high-pressure hexagonal Li$_2$CO$_3$, neutral C-site vacancy (V$_\text{C}$), 36-atom simulation cell; HSE06; computed largest energy gap near the Fermi level: 5.038 eV; computed electronic gap between occupied and empty levels: 5.038 eV; vs lab value: undoped Li2CO3 (C2/c): optical gap = 7.5 eV (roughly, between 7.1 and 7.6 eV by the onset's assumed shape, at 295 K, by reflection electron energy loss spectroscopy)
MgAg$_2$InF$_7$ (space group Imma, #74), substitutional Hg on the In site (Hg$_\text{In}$), substituted fraction x = 1/4; PBEsol; computed largest energy gap near the Fermi level: 1.185 eV; computed electronic gap between occupied and empty levels: 0.000 eV